Simulation summary

According to PBE+D3, Ce6Si4S17 (P-1) has a ΔHf of -1.5 eV/atom.

When NaBr (Fm-3m) is measured, the volume is 26.64 Å³/atom (diffraction). According to r²SCAN+D4, rock-salt sodium bromide (Fm-3m) has an atomic volume of 26 Å³ per atom.

When LiF (Fm-3m) is measured, the longitudinal speed of sound is 7.149 km/s (NaCl structure, polycrystal, derived from elastic constants and density, VRH average), the transverse speed of sound is 4.285 km/s (rock salt, 297 K, adiabatic, Hill average from single-crystal constants, resonance) and the Debye temperature is 735 K (rocksalt, calorimetric, low-temperature limit). According to optB88-vdW, lithium fluoride has a longitudinal elastic wave velocity of 7.37 km s⁻¹, a transverse sound velocity vt of 4.49 km s⁻¹ and a Debye temperature TD of 731 K.

According to r2SCAN, I6 Pb5 S2 (C2/m) has a ΔHf of -0.7 eV/atom.